Task: estimate the revTPSS result for a 2D sheet of BiAsSeTe₂ (remark: doubtful: it includes the strain energy of another functional's geometry).
Answer: formation energy from the elements -0.14 eV per atom

Q: What does PBE+D3(BJ) give for a 2D sheet of ZrSSe (R3m, No. 160) (1-layer)?
A: The formation energy from the elements is -1.25 eV per atom.

Q: What does GGA-PBEsol give for In₄GaSb₅ (R3m, No. 160)?
A: The formation energy from the elements is -0.07 eV per atom.

Task: estimate the vdW-DF result for Ni₃Sn₂Bi₂ (C2/m, No. 12) (remark: doubtful: it includes the strain energy of another functional's geometry).
Answer: formation energy from the elements 0.16 eV per atom

Task: estimate the GGA-PBE result for CdZrS₃ (R3̄c, No. 167).
Answer: formation energy from the elements -1.07 eV per atom

Q: What does PET-OMat-S+D3(BJ) (machine-learned potential) give for CdHgSTe (R3m, No. 160)?
A: The formation energy from the elements is -0.26 eV per atom.

Q: What does DFT-LDA give for Sn₂GeSe₆ (P3̄1m, No. 162) (remark: doubtful: it includes the strain energy of another functional's geometry)?
A: The formation energy from the elements is -0.25 eV per atom.

Q: What does PBE+D3(BJ) give for In₂Ga₃PAs₄ (I4̄m2, No. 119) (remark: doubtful: it includes the strain energy of another functional's geometry)?
A: The formation energy from the elements is -0.25 eV per atom.

Q: What does GGA-PBE give for sellaite (magnesium difluoride)?
A: The formation energy from the elements is -3.55 eV per atom.
Measurements on it find a formation enthalpy of -1124 kJ/mol (quoted CODATA key value).

Q: What does WC give for beta-quartz germanium oxide?
A: The formation energy from the elements is -1.46 eV per atom.
When GeO2 (phase not stated) is measured, the formation enthalpy is -536.8 kJ/mol (298 K).

Q: What does PBEsol+D3(BJ) give for Ga₈P₅N₃ (I4̄m2, No. 119) (remark: doubtful: it includes the strain energy of another functional's geometry)?
A: The formation energy from the elements is -0.31 eV per atom.

Q: What does DFT-LDA give for Cu₃PtAl₁₂ (Im3̄m, No. 229) (remark: doubtful: it includes the strain energy of another functional's geometry)?
A: The formation energy from the elements is -0.14 eV per atom.